SrPbAsI (#25), under 0.5 GPa
functional: DFT-PBEsol
volume per atom: 43.5 Å³/atom

BiTe (R-3m)
functional: vdW-DF-cx
volume per atom: 33.0 Å³/atom
expt.: BiTe (P-3m1): volume 33.89 Å³/atom (diffraction)

Hg3Zn3SeTe5 (#156)
functional: Stillinger-Weber (force field)
volume per atom: 29.8 Å³/atom

zinc blende Si0.5Ge0.5
functional: DFT-PBE
volume per atom: 22.0 Å³/atom

BaSrRu2O6 (#44)
functional: DFT (LDA)
volume per atom: 11.9 Å³/atom

VWTaC3 (#156)
functional: DFT-PBEsol
volume per atom: 10.0 Å³/atom

Cu2MnSn (Cmcm)
functional: DFT (r2SCAN)
volume per atom: 15.0 Å³/atom
expt.: Cu2MnSn (Fm-3m): volume 14.72 Å³/atom (diffraction)

HfTiZr2O8 (#111), -1% uniaxial strain parallel to [001]
functional: DFT-PBEsol
volume per atom: 10.6 Å³/atom

FePtNi6 (Fm-3m), -3% uniaxial strain along [111]
functional: EAM (force field)
volume per atom: 10.9 Å³/atom

PtCu (#99)
functional: MEAM (force field)
volume per atom: 13.5 Å³/atom

Sc2CaHfO6 (#148), under 3 GPa
functional: PET-OMAD-S+D3(BJ) (machine-learned potential)
volume per atom: 12.6 Å³/atom

MnPtSb (#216)
functional: DFT (r2SCAN)
volume per atom: 20.0 Å³/atom
expt.: volume 19.86 Å³/atom (diffraction)